{"compound": "Ni", "space_group": "Fm-3m", "system": "-0.75% uniaxial strain along [110]", "method": "EAM (force field)", "cell volume per atom [Å³/atom]": 10.9, "experiment": "unstrained Ni (Fm-3m): volume 10.94 Å³/atom (293 K, diffraction)"}
{"compound": "ScYN2", "space_group": "C2", "method": "r2SCANh", "theoretical minimum direct band gap [eV]": 1.580}
{"compound": "omeiite (OsAs2)", "method": "PET-OMAD-S+D3(BJ) (machine-learned potential)", "bulk modulus K [GPa]": 178}
{"compound": "GeZrO4", "space_group": "Cmmm", "method": "DFT (PBEsol)", "cell volume per atom [Å³/atom]": 11.1, "experiment": "GeZrO4 (I41/a): volume 10.41 Å³/atom (diffraction)"}
{"compound": "FeCoPdMn", "space_group": "Pmmm", "method": "DFT (PBEsol)", "mass per unit volume [g/cm^3]": 9.045, "average nearest-neighbour interatomic distance [Å]": 2.535, "cell length a [Å]": 3.065, "lattice constant b [Å]": 4.038, "c-axis length [Å]": 4.096, "average distance from the Mn site to its 12 nearest neighbors [Å]": 2.656}
{"compound": "Pb2CGe", "space_group": "Cm", "method": "DFT (PBEsol)", "average first-shell bond length around the Pb site [Å]": 2.452}
{"compound": "Sc4In3N7", "space_group": "R-3m", "system": "R-3m order with 43% unlike pairs", "method": "PET-OMAD-S (machine-learned potential)", "energy relative to the R-3m ordering with 14% unlike pairs [meV/atom]": 16.35}
{"compound": "Au2CuCl3", "space_group": "P-3m1", "method": "PET-OMat-S (machine-learned potential)", "cell volume per atom [Å³/atom]": 19.6}
{"compound": "PbO", "system": "sheet, +2% biaxial strain in its plane", "method": "SevenNet-0 (machine-learned potential)", "strain energy per atom [meV/atom]": 5.330, "average in-plane stress σ2D (+ tensile, − compressive) [N/m]": 0.986}
{"compound": "Hg2Mg3S4Se", "space_group": "R3m", "system": "-2% (0001) biaxial strain", "method": "DFT (PBEsol)", "strain perpendicular to the (0001) plane [%]": 2.006}
{"compound": "SiSn", "space_group": "Pmma", "method": "DFT (PBE)", "cell volume per atom [Å³/atom]": 27.7}
{"compound": "AgLiS", "space_group": "Cmcm", "method": "DFT (LDA)", "average high-frequency dielectric constant": 7.250, "orientationally averaged refractive index in the long-wavelength limit": 2.692}
{"compound": "Fe3PtNi8", "space_group": "Pmmm", "system": "-3% (100) biaxial strain", "method": "EAM (force field)", "strain energy per atom [meV/atom]": 11.71, "average in-plane stress (tensile positive) [GPa]": -6.011}
{"compound": "Th2Cu", "space_group": "I4/mcm", "method": "DFT (r2SCAN)", "lowest zone-centre optic mode frequency (negative when imaginary) [cm-1]": 27.55}
{"compound": "Zn2SSe", "space_group": "P3m1", "system": "ordered P3m1 structure with 12% unlike-atom pairs", "method": "DFT (PBEsol)", "remark": "doubtful: it includes the strain energy of another functional's geometry", "energy relative to the P63mc ordering [meV/atom]": -0.456}
{"compound": "layered hexagonal AlN", "system": "+1.5% (10-10) biaxial strain", "method": "SevenNet-l3i5 (machine-learned potential)", "cell volume per atom [Å³/atom]": 10.0, "experiment": "unstrained AlN (P63mc): volume 10.43 Å³/atom (diffraction)"}
{"compound": "CsSrBr3", "space_group": "Pnma", "method": "HSE06@PBE", "theoretical energy gap [eV]": 5.48}
{"compound": "SnGeTe2", "system": "sheet", "method": "DFT (r2SCAN)", "remark": "doubtful", "E_vac − E_CBM [eV]": 3.17}
{"compound": "MnFePtNi", "space_group": "Pmmm", "method": "DFT (PBE)", "formation enthalpy [eV per atom]": -0.14}
{"compound": "hexagonal La2O2S", "space_group": "P-3m1", "system": "+2.4% (11-20) biaxial strain", "method": "PET-OMat-S (machine-learned potential)", "strain energy per atom [meV/atom]": 11.52, "average in-plane stress (tensile positive) [GPa]": 3.773}
{"compound": "Pt", "space_group": "Fm-3m", "system": "at 5 GPa", "method": "GFN1-xTB (tight binding)", "cell volume per atom [Å³/atom]": 16.9, "experiment": "Pt (Fm-3m) at ambient pressure: volume 15.08 Å³/atom (diffraction)"}
{"compound": "NbMoS2Se2", "space_group": "P3m1", "system": "-0.8% (0001) biaxial strain", "method": "DFT (PBE)", "average DOS within approximately ±0.2 eV of the Fermi level [states/eV per atom]": 0.464}
{"compound": "GeSiO4", "space_group": "Cmmm", "system": "-3% biaxial strain in the (001) plane", "method": "DFT (PBEsol)", "low-frequency dielectric constant": 11.1}
{"compound": "LiBiTiSnO6", "space_group": "R3", "method": "DFT (PBEsol)", "orientationally averaged effective hole mass (harmonic average) [m₀]": 2.231}